Simulation summary

LAK gives CaIrO3 (Cmcm) a volume of 11.6 Å³ per atom. Experimentally, it has a volume of 11.34 Å³/atom (diffraction). revPBE+D3 predicts that 3R-ZrCl2 has a volume of 20.5 Å³ per atom. In the lab, it shows a volume of 21.33 Å³/atom (diffraction). BLYP gives monoclinic SrLiBO3 (P21/c, monoclinic) a volume of 12.5 Å³ per atom. In the lab, it shows a volume of 11.64 Å³/atom (diffraction). rVV10 predicts that cubic Rh3Ce (Pm-3m, cubic) has a volume of 17.3 Å³ per atom. In the lab, Rh3Ce (Pm-3m) shows a volume of 16.28 Å³/atom (diffraction). DFT (PBEsol) gives Cu2SnS3 (Cc) a volume of 19.5 Å³ per atom. In experiments on it, the volume is 20.11 Å³/atom (diffraction). revTPSS predicts that D023 Al3Zr has a volume of 17.1 Å³ per atom. Experiment gives it a volume of 17.26 Å³/atom (diffraction). DFT (PBEsol) gives cubic W2ZrO8 (P213, cubic) a volume of 17.7 Å³ per atom. Experimentally, W2ZrO8 (P213) has a volume of 17.44 Å³/atom (diffraction). PBE0 gives orthorhombic Ta2CaO6 a volume of 12.4 Å³ per atom. Measurements on it find a volume of 12.41 Å³/atom (diffraction). BLYP predicts that rhombohedral Na3Li(SO4)2·6H2O (R3c, rhombohedral) has a volume of 10.4 Å³ per atom. DFT-LDA gives α-SnSe (Pnma, orthorhombic) a volume of 25.1 Å³ per atom. In the lab, SnSe (Fm-3m) shows a volume of 27.27 Å³/atom (diffraction). optB86b-vdW gives orthorhombic TiOBr (Pmmn, orthorhombic) a volume of 17.9 Å³ per atom. Experimentally, it has a volume of 18.77 Å³/atom (diffraction). revPBE gives orthorhombic Sn2ZnNa2S6 (Fdd2, orthorhombic) a volume of 28.1 Å³ per atom. Measurements on Sn2ZnNa2S6 (Fdd2) find a volume of 25.28 Å³/atom (293 K, diffraction). r2SCAN+D3 gives C15 Rh2Gd a volume of 17.5 Å³ per atom. MS2 predicts that Laves phase Bi2Cs (Fd-3m, cubic) has a volume of 37.3 Å³ per atom. HSE06+D3 predicts that SnHf2C MAX phase has a volume of 16.6 Å³ per atom. HSE06 hybrid DFT gives orthorhombic Th2Se5 (Pbcn, orthorhombic) a volume of 24.4 Å³ per atom. In the lab, Th2Se5 (Pbcn) shows a volume of 24.07 Å³/atom (diffraction). DFT (PBE) gives rhombohedral TbRbSe2 (R-3m, rhombohedral) a volume of 31.4 Å³ per atom. In experiments on TbRbSe2 (R-3m), the volume is 30.37 Å³/atom (153 K, diffraction). r2SCAN meta-GGA predicts that orthorhombic In2La2BaS7 (Pbam, orthorhombic) has a volume of 24.9 Å³ per atom. r2SCAN+D4 predicts that orthorhombic In4Se3 (Pnnm, orthorhombic) has a volume of 28.6 Å³ per atom. vdW-DF-cx gives monoclinic AuTeI (P21/c, monoclinic) a volume of 31.6 Å³ per atom. As measured, it has a volume of 32.36 Å³/atom (diffraction). vdW-DF-cx gives HgIn2Se4 (I-4) a volume of 28.3 Å³ per atom. In experiments on HgIn2Se4 (I-4), the volume is 28.00 Å³/atom (diffraction). r2SCAN meta-GGA gives scheelite YLiF4 a volume of 11.9 Å³ per atom. Experiment gives it a volume of 11.93 Å³/atom (diffraction). optB86b-vdW gives monoclinic AuRbI3 (C2/m, monoclinic) a volume of 39.7 Å³ per atom. In the lab, it shows a volume of 40.85 Å³/atom (295 K, diffraction). DFT-LDA gives monoclinic CeNaP2Se6 (P21/c, monoclinic) a volume of 23.6 Å³ per atom. Experimentally, it has a volume of 25.52 Å³/atom (293 K, diffraction). r2SCAN meta-GGA gives galena (PbS) (Fm-3m) a volume of 26.7 Å³ per atom. In the lab, PbS (Fm-3m) shows a volume of 25.86 Å³/atom (120 K, diffraction). DFT-LDA gives wurtzite CdS (P63mc) a volume of 23.9 Å³ per atom. As measured, it has a volume of 25.12 Å³/atom (diffraction). r2SCANh predicts that triclinic Pb2V2O11Se2 (P-1, triclinic) has a volume of 14.1 Å³ per atom. In the lab, Pb2V2O11Se2 (P-1) shows a volume of 14.04 Å³/atom (293 K, diffraction). revPBE predicts that NaInSe2 (R-3m) has a volume of 25.8 Å³ per atom. Measurements on NaInSe2 (R-3m) find a volume of 23.79 Å³/atom (diffraction). DFT (PBE) predicts that β-NaFeO2-type ZnGeN2 has a volume of 11.7 Å³ per atom. When it is measured, the volume is 11.40 Å³/atom (diffraction). DFT (PBE) gives C15 Ir2Ho a volume of 18.0 Å³ per atom. As measured, it has a volume of 17.60 Å³/atom (diffraction). rVV10 predicts that fluorite-type SrCl2 has a volume of 28.4 Å³ per atom. In experiments on it, the volume is 28.23 Å³/atom (diffraction). r2SCAN+D4 gives tetragonal Au2Y (I4/mmm, tetragonal) a volume of 20.6 Å³ per atom.